| crystal | space group | system | theory | remark | highest zone-center phonon [cm-1] | experiment |
|---|---|---|---|---|---|---|
| Al2PAs | P213 | - | GFN1-xTB (tight binding) | without LO-TO splitting | 403 | - |
| Be12 Cr1 | #139 | - | SevenNet-0 (machine-learned potential) | without LO-TO splitting | 801 | - |
| Na3LiBr4 | P-43m | - | PW91 | without LO-TO splitting | 273 | - |
| As1 Mn1 P1 W1 | #156 | - | MACE-MPA-0 (machine-learned potential) | not the ground state; without LO-TO splitting | 352 | - |
| B1 N1 O2 | - | sheet | GGA-PBEsol | without LO-TO splitting | 1324 | - |
| cubic BN | - | -3% strain applied along the [111] axis | CHGNet 0.3.0 (machine-learned potential) | without LO-TO splitting | 809 | unstrained BN (zinc blende (cubic), F-43m): highest zone-centre phonon = 1056 cm⁻¹ (Raman scattering) |
| anatase TiO2 | #141 | - | PET-MAD-S 1.6 (machine-learned potential) | without LO-TO splitting | 603 | highest zone-centre phonon = 639 cm⁻¹ (anatase, powder, Raman) |
| Si-II | - | - | GFN1-xTB (tight binding) | without LO-TO splitting | 291 | Si (diamond, Fd-3m): highest zone-centre phonon = 519.5 cm⁻¹ (Raman) |